Simulation summary

crystal  symmetry  system  theory  remark  result  expt.
ordered Hf0.5Ti0.5O2  Cmmm  -  DFT (LDA)  -  formation energy per atom -3.66 eV/atom  HfTiO4 (orthorhombic alpha-PbO2 type, disordered, Pbcn): formation enthalpy -2034 kJ/mol (powder, 298 K, oxide-melt solution calorimetry with tabulated oxide enthalpies)
Pb2S3Sn  P-3m1  -  DFT-PBEsol  -  V/N 25.0 Å3/atom  -
B2HfNb  Pmn21  -  PET-OMAD-S (machine-learned potential)  without LO-TO splitting  highest Γ-point phonon frequency 614 1/cm  -
Ti3C2Al  P63/mmc  -  WC  -  N(E) within ~0.4 eV of E_F 0.319 states/eV per atom  -
hexagonal Li3Sb  P63/mmc  -  WC  -  elastic constant C33 75.04 GPa; elastic constant C44 17.31 GPa  -
Cd4MnS5  R3m  -  LDA+U  -  net spin moment 0.50 μB per atom  -
platinum monosilicide  P63mc  -  DFT-PBE  -  N(E) within ~0.2 eV of E_F 0.331 states/eV per atom; average band velocity magnitude at E_F 9.193 10⁵ m/s; Voigt–Reuss–Hill shear modulus 9.61 GPa; Hill-averaged Young's modulus 27.96 GPa; energy per atom referenced to the Pnma structure 269.0 meV per atom  -
Al7Co  Pmmm  +1% biaxial strain in the (001) plane  DFT (r2SCAN)  -  N(E) within ~0.2 eV of E_F 0.330 states/eV per atom  -
C2MoSi  P3m1  +3% uniaxial strain along [0001]  DFT (r2SCAN)  -  N(E) within ~0.2 eV of E_F 0.274 states/eV per atom; average band velocity magnitude at E_F 3.901 10⁵ m/s; strain energy per atom 12.96 meV per atom; uniaxial normal stress (compression negative) 11.59 GPa  -
ordered TiSi0.5Ge1.5  C222  -1% biaxial strain in the (001) plane  DFT-PBEsol  -  length of lattice vector a 4.882 Å; unit cell dimension b 8.362 Å; c-axis length 8.704 Å; calculated density 6.387 g/cm³; mean NN distance 2.573 Å; distance from germanium to the closest atom in its first coordination shell 2.555 Å  -
tantalum(IV) carbide  P63mc  -  DFT (LDA)  -  N(E) within ~0.4 eV of E_F 0.445 states/eV per atom  -
3R-MoSSe  -  -  HSE06@PBE  -  computed min. direct gap 2.221 eV  -
ordered Hf0.5Ti0.5N  P-6m2  -  DFT-PBEsol  -  length of lattice vector a 3.030 Å; c-axis length 5.224 Å; calculated density 10.17 g/cm³; mean NN distance 2.168 Å; distance from hafnium to the closest atom in its first coordination shell 2.214 Å; d_max from Hf to its first coordination shell 2.214 Å  -
CrMo2N4Ta  P-6m2  -2.25% uniaxial strain along [11-20]  PET-OMat-S (machine-learned potential)  -  strain energy per atom 7.726 meV per atom; uniaxial normal stress (compression negative) -11.38 GPa  -
O3Sn2Zn  Cmm2  at 3 GPa  r2SCAN+D3(BJ)  -  V/N 15.6 Å3/atom  -
ordered Ge0.2Si0.8  R3m  -  PET-OMat-S (machine-learned potential)  -  V/N 21.0 Å3/atom  -